Calculations on LaIn3 (space group Pm-3m) with PBEsol yield a lattice constant a of 4.704 Å, a density of 7.709 g/cm³ and a mean distance to the nearest neighbour of 3.327 Å. Experiment gives LaIn3 (Pm-3m) a = 4.739 Å. Calculations on PtZrGe (space group #216) ((111) in-plane biaxial strain of +1%) with PBEsol yield a lattice constant a of 6.153 Å, a density of 10.24 g/cm³, a mean distance to the nearest neighbour of 2.642 Å, a shortest distance from Ge to its first shell of neighbours of 2.638 Å, a longest distance from Ge to its first shell of neighbours of 2.673 Å and a strain normal to the (111) plane of -0.788 %. With r²SCAN, we obtain for alpha-Sn (space group #227) (pressurized to 1.5 GPa) a lattice constant a of 6.496 Å, a density of 5.753 g/cm³, a mean distance to the nearest neighbour of 2.813 Å, a shortest distance from Sn to its first shell of neighbours of 2.813 Å, a longest distance from Sn to its first shell of neighbours of 2.813 Å and a change in volume of -3.176 %. As measured, Sn (alpha, Fd-3m) at ambient pressure has a = 6.489 Å. As measured, Sn (grey tin, Fd-3m) at ambient pressure has a density of 5.75 g/cm³ (293 K). With PBEsol, we obtain for BeTe (space group F-43m) (-0.5% uniaxial strain along [111]) a lattice constant a of 5.601 Å, a density of 5.163 g/cm³, a mean distance to the nearest neighbour of 2.421 Å, a shortest distance from Te to its first shell of neighbours of 2.421 Å, a longest distance from Te to its first shell of neighbours of 2.427 Å and a mean transverse strain of 0.089 %. As measured, unstrained BeTe (zincblende, F-43m) has a = 5.627 Å and a density of 5.09 g/cm³ (calculated (X-ray) density). Calculations on Cu (pressurized to 8 GPa) with PBEsol yield a lattice constant a of 3.513 Å, a density of 9.740 g/cm³, a mean distance to the nearest neighbour of 2.484 Å, a shortest distance from Cu to its first shell of neighbours of 2.484 Å, a longest distance from Cu to its first shell of neighbours of 2.484 Å and a change in volume of -4.174 %. When Cu (fc cubic, Fm-3m) at ambient pressure is measured, the density is 8.96 g/cm³ (293 K). When Cu (fcc, Fm-3m) at ambient pressure is measured, a = 3.615 Å (precise measurement). With r²SCAN, we obtain for LiNi2Si (space group Fm-3m) a lattice constant a of 5.493 Å, a density of 6.109 g/cm³ and a mean distance to the nearest neighbour of 2.378 Å. With PBEsol, we obtain for D022 Al<sub>3</sub>V a lattice constant a of 3.739 Å, a lattice constant c of 8.249 Å, a density of 3.797 g/cm³, a mean distance to the nearest neighbour of 2.644 Å and a mean distance from V to its 12 nearest neighbours of 2.737 Å. In the lab, it shows a = 3.78, c = 8.33 Å (D0_22). With PBEsol, we obtain for AlAs (uniaxially strained by -2% along [111]) a lattice constant a of 5.661 Å, a density of 3.733 g/cm³, a mean distance to the nearest neighbour of 2.437 Å, a shortest distance from Al to its first shell of neighbours of 2.437 Å, a longest distance from Al to its first shell of neighbours of 2.456 Å and a mean transverse strain of 0.444 %. In the lab, unstrained AlAs (zincblende, F-43m) shows a = 5.661 Å (298 K) and a density of 3.76 g/cm³. With r²SCAN, we obtain for A15 SnNb<sub>3</sub> a lattice constant a of 5.302 Å, a density of 8.857 g/cm³ and a mean distance to the nearest neighbour of 2.729 Å. When it is measured, a = 5.289 Å (beta-W type, polycrystal, X-ray diffraction) and the density is 8.91 g/cm³ (x-ray lattice parameters). With PBEsol, we obtain for fluorite-type BaCl<sub>2</sub> a lattice constant a of 7.245 Å, a density of 3.638 g/cm³ and a mean distance to the nearest neighbour of 3.137 Å. In experiments on BaCl2 (Fm-3m), a = 7.34 Å (fluorite). In experiments on BaCl2 (Pnma), the density is 3.9 g/cm³ (given as relative density). With PBEsol, we obtain for wurtzite BeO a lattice constant a of 2.689 Å, a lattice constant c of 4.366 Å, a density of 3.039 g/cm³, a mean distance to the nearest neighbour of 1.642 Å and a shortest distance from Be to another atom of 1.642 Å. In the lab, BeO (P63mc) shows a = 2.698, c = 4.377 Å (bromellite (zincite type), 299 K, X-ray diffraction) and a density of 3 g/cm³ (alpha, hexagonal). With PBEsol, we obtain for ZnBeSeTe (space group #160) (uniaxially strained by +1% along [0001]) a lattice constant a of 3.965 Å, a lattice constant c of 19.61 Å, a density of 5.241 g/cm³, a mean distance to the nearest neighbour of 2.330 Å, a shortest distance from Zn to its first shell of neighbours of 2.445 Å and a longest distance from Zn to its first shell of neighbours of 2.631 Å. With PBEsol, we obtain for cubic ReO<sub>3</sub> a lattice constant a of 3.747 Å, a density of 7.394 g/cm³, a mean distance to the nearest neighbour of 1.873 Å, a shortest distance from Re to its first shell of neighbours of 1.873 Å and a longest distance from Re to its first shell of neighbours of 1.873 Å. Experimentally, it has a = 3.734 Å (simple cubic) and a density of 7.38 g/cm³ (D0_9). Calculations on Janus SnSSe (space group P3m1) (+1% biaxial strain in the (0001) plane) with PBE+D3(BJ) yield a lattice constant a of 3.791 Å, a lattice constant c of 5.828 Å, a density of 5.260 g/cm³, a mean distance to the nearest neighbour of 2.654 Å, a shortest distance from S to its first shell of neighbours of 2.626 Å and a longest distance from S to its first shell of neighbours of 2.626 Å. Calculations on ZrSiC<sub>2</sub> (space group #160) (uniaxially strained by +1.5% along [0001]) with PBEsol yield a lattice constant a of 3.274 Å, a lattice constant c of 17.13 Å, a density of 4.490 g/cm³, a mean distance to the nearest neighbour of 1.980 Å, a shortest distance from C to its first shell of neighbours of 1.914 Å and a longest distance from C to its first shell of neighbours of 2.116 Å. With PBEsol, we obtain for GaAs a lattice constant a of 5.690 Å, a density of 5.216 g/cm³, a mean distance to the nearest neighbour of 2.464 Å, a shortest distance from Ga to its first shell of neighbours of 2.464 Å and a longest distance from Ga to its first shell of neighbours of 2.464 Å. Experiment gives GaAs (F-43m) a = 5.65 Å (unstrained) and a density of 5.316 g/cm³ (zincblende, 300 K). With PBEsol, we obtain for wurtzite MgSe (space group #186) (pressurized to 3 GPa) a lattice constant a of 4.149 Å, a lattice constant c of 6.635 Å, a density of 3.468 g/cm³, a mean distance to the nearest neighbour of 2.521 Å, a shortest distance from Se to its first shell of neighbours of 2.521 Å and a longest distance from Se to its first shell of neighbours of 2.530 Å. When MgSe (hexagonal, P63mc) at ambient pressure is measured, a = 4.145, c = 6.723 Å. When MgSe (rock salt, Fm-3m) at ambient pressure is measured, the density is 4.21 g/cm³. With PBEsol, we obtain for Mo<sub>3</sub>Nb (space group #65) a lattice constant a of 3.159 Å, a lattice constant b of 4.480 Å, a lattice constant c of 8.938 Å, a density of 9.997 g/cm³ and a mean distance to the nearest neighbour of 2.703 Å. Calculations on Cu<sub>2</sub>MoTi (space group #47) with PBEsol yield a lattice constant a of 2.652 Å, a lattice constant b of 3.888 Å, a lattice constant c of 5.197 Å, a density of 8.396 g/cm³ and a mean distance to the nearest neighbour of 2.581 Å. With PBEsol, we obtain for C11b PdTi<sub>2</sub> a lattice constant a of 3.088 Å, a lattice constant c of 9.787 Å, a density of 7.196 g/cm³, a mean distance to the nearest neighbour of 2.711 Å, a shortest distance from Pd to its first shell of neighbours of 2.711 Å and a longest distance from Pd to its first shell of neighbours of 2.711 Å. As measured, it has a = 3.096, c = 10.104 Å (C11b). With PBEsol, we obtain for rock salt HfN (pressurized to 20 GPa) a lattice constant a of 4.410 Å, a density of 14.91 g/cm³, a mean distance to the nearest neighbour of 2.205 Å, a shortest distance from N to its first shell of neighbours of 2.205 Å, a longest distance from N to its first shell of neighbours of 2.205 Å and a change in volume of -5.984 %. Experimentally, HfN (cubic, Fm-3m) at ambient pressure has a density of 13.9 g/cm³. Experimentally, HfN (rock-salt, Fm-3m) at ambient pressure has a = 4.54 Å. With PBEsol, we obtain for ordered Hg<sub>0.5</sub>Zn<sub>0.5</sub>S (space group #156) a lattice constant a of 3.948 Å, a lattice constant c of 6.579 Å, a density of 6.172 g/cm³ and a mean distance to the nearest neighbour of 2.378 Å. With PBEsol, we obtain for AlBNAs (space group #160) a lattice constant a of 3.251 Å, a lattice constant c of 16.25 Å, a density of 4.243 g/cm³ and a mean distance to the nearest neighbour of 1.791 Å. With PBEsol, we obtain for Nb a lattice constant a of 3.271 Å, a density of 8.820 g/cm³ and a mean distance to the nearest neighbour of 2.832 Å. When Nb (Im-3m) is measured, a = 3.301 Å (bcc, 298 K) and the density is 8.6 g/cm³ (fibre). Calculations on rock-salt SrS (space group Fm-3m) (+2.4% uniaxial strain along [111]) with PBEsol yield a lattice constant a of 5.998 Å, a density of 3.686 g/cm³, a mean distance to the nearest neighbour of 2.999 Å, a shortest distance from Sr to its first shell of neighbours of 2.999 Å, a longest distance from Sr to its first shell of neighbours of 2.999 Å and a mean transverse strain of -0.666 %. In experiments on unstrained SrS (cubic, Fm-3m), the density is 3.67 g/cm³ (theoretical density). In experiments on unstrained SrS (rock-salt, Fm-3m), a = 6 Å. Calculations on AlSb with PBEsol yield a lattice constant a of 6.168 Å, a density of 4.209 g/cm³, a mean distance to the nearest neighbour of 2.671 Å and a mean distance from Sb to its 4 nearest neighbours of 2.671 Å. Measurements on AlSb (F-43m) find a = 6.136 Å (zincblende, 298 K) and a density of 4.218 g/cm³ (sphalerite). Calculations on CdZn2S2Se (space group I-4m2) with PBEsol yield a lattice constant a of 3.951 Å, a lattice constant c of 16.95 Å, a density of 4.848 g/cm³ and a mean distance to the nearest neighbour of 2.387 Å. Calculations on ZnO ((0001) in-plane biaxial strain of -1%) with PBEsol yield a lattice constant a of 3.199 Å, a lattice constant c of 5.268 Å, a density of 5.788 g/cm³, a mean distance to the nearest neighbour of 1.963 Å, a shortest distance from O to its first shell of neighbours of 1.963 Å and a longest distance from O to its first shell of neighbours of 1.969 Å. Measurements on unstrained ZnO (P63mc) find a density of 5.61 g/cm³ (theoretical density). Measurements on unstrained ZnO (wurtzite, P63mc) find a = 3.249, c = 5.207 Å (300 K). With PBEsol, we obtain for parascandolaite (MgKF<sub>3</sub>) a lattice constant a of 3.992 Å, a density of 3.144 g/cm³ and a mean distance to the nearest neighbour of 2.161 Å. As measured, it has a = 3.986 Å (cubic perovskite) and a density of 3.2 g/cm³. Calculations on GaInScN<sub>3</sub> (space group #156) ((0001) in-plane biaxial strain of +1.5%) with PBEsol yield a lattice constant a of 3.211 Å, a lattice constant c of 7.571 Å, a density of 6.670 g/cm³, a mean distance to the nearest neighbour of 2.221 Å, a shortest distance from Ga to its first shell of neighbours of 2.186 Å and a longest distance from Ga to its first shell of neighbours of 2.196 Å. Calculations on MoW<sub>2</sub> (space group #139) with PBEsol yield a lattice constant a of 3.145 Å, a lattice constant c of 9.448 Å, a density of 16.48 g/cm³ and a mean distance to the nearest neighbour of 2.724 Å. With r²SCAN, we obtain for ordered Sc<sub>0.5</sub>In<sub>0.5</sub>N (space group #123) a lattice constant a of 3.238 Å, a lattice constant c of 4.623 Å, a density of 6.432 g/cm³, a mean distance to the nearest neighbour of 2.290 Å, a shortest distance from In to its first shell of neighbours of 2.290 Å and a longest distance from In to its first shell of neighbours of 2.312 Å.